Q: What does BEEF-vdW give for the potassium tantalum oxide KTaO3 (space group R-3, rhombohedral)?
A: The energy relative to the Pm-3m structure is 13.27 meV/atom.

Task: estimate the DFT-r2SCAN result for cubic BaFeO3 (space group Pm-3m).
Answer: lattice constant a 3.939 Å, density 6.552 g/cm³ and mean distance to the nearest neighbour 2.133 Å
In the lab, it shows a = 3.97 Å (cubic perovskite, powder). In the lab, BaFeO3 (perovskite type) shows a density of 6.303 g/cm³ (X-ray cell volume).

Task: estimate the PET-OMAD-S (machine-learned potential) result for CaPdAu4 intermetallic (space group F-43m, cubic).
Answer: bulk modulus 125 GPa

Q: What does rVV10 give for the titanium tin platinum sulfide TiSnPtS6 (space group R3, rhombohedral) (+1.2% biaxial strain parallel to (0001)) (remark: doubtful: the cells may differ in a second way, such as a distortion that only some of them made, so their differences needn't come from the stated change)?
A: The lowest optical phonon at the zone centre (negative if imaginary) is 56.20 cm⁻¹.